First-principles data

GGA-PBEsol predicts that tetragonal Pd2AgGa [P4/mmm, no. 123] (compare: mixture) has a V0 (PBEsol) of 14.84 Å³ per atom and an E_f (PBEsol) of -0.462 eV per atom.
r2SCAN+rVV10 predicts that Tl4Au5Te4 [C2/m] has a V/N of 29 Å³ per atom.
r²SCAN predicts that cubic GdS [Fm-3m, no. 225] has a bulk modulus K of 94 GPa. Experimentally, it has a bulk modulus of 120 GPa.
GGA-PBE gives cubic ZrO2 [Fd-3m, no. 227] an E_f of -3.2 eV per atom. In the lab, ZrO2 (monoclinic, P21/c) shows a formation enthalpy of -1100.6 kJ/mol (298 K).
r²SCAN predicts that NaSiBO4 [P63] has an E_f of -2.7 eV per atom.
PET-MAD predicts that Cr23C6-type Hf3Ni20B6 (temperature: 1600) has a mean linear thermal expansion coefficient from 300 to 1600 K by molecular dynamics with a universal interatomic potential of 13.4 ×10⁻⁶ K⁻¹ and a largest minus smallest linear CTE along the crystallographic axes (300 to 1600 K, molecular dynamics with a foundation potential) of 0.0 ×10⁻⁶ K⁻¹.
r2SCAN+U predicts that LiFeVO4 [Cmcm] has a V/N of 11 Å³ per atom.
r2SCAN+U+rVV10 predicts that monoclinic RbCo2O3 [Cc, no. 9] has an E_f of -1.3 eV per atom.